{"compound": "NiCu2Zn", "space_group": "P4/mmm", "method": "r²SCAN+rVV10", "atomic volume [A^3/atom]": 11.4, "measured": "volume 12.01 Å³/atom (diffraction)"}
{"compound": "YScF₆", "space_group": "Fm-3m", "method": "DFT (LDA)", "atomic volume [A^3/atom]": 17.6}
{"compound": "Cs2Se", "space_group": "Fm-3m", "method": "PET-OMat-S (machine-learned potential)", "atomic volume [A^3/atom]": 51.5}
{"compound": "Ta₂Se₃", "space_group": "P2₁/m", "method": "PET-OMat-S (machine-learned potential)", "atomic volume [A^3/atom]": 20.5}
{"compound": "CsCl-type CoSi", "space_group": "Pm-3m", "system": "-2.25% equibiaxial strain in (001)", "method": "DFT (LDA)", "atomic volume [A^3/atom]": 10.2}
{"compound": "LuSbO4", "space_group": "P2/c", "method": "AM05", "atomic volume [A^3/atom]": 12.5}
{"compound": "IrGe2", "space_group": "Pnnm", "method": "DFT (r2SCAN)", "atomic volume [A^3/atom]": 17.1}
{"compound": "SrSe₄", "space_group": "C2/c", "method": "HISS", "atomic volume [A^3/atom]": 28.9}